{"formula": "fct CoPt", "measured": "volume 13.34 Å³/atom (diffraction)", "xc": "DFT (PBEsol)", "volume per atom [Å3/atom]": 12.9}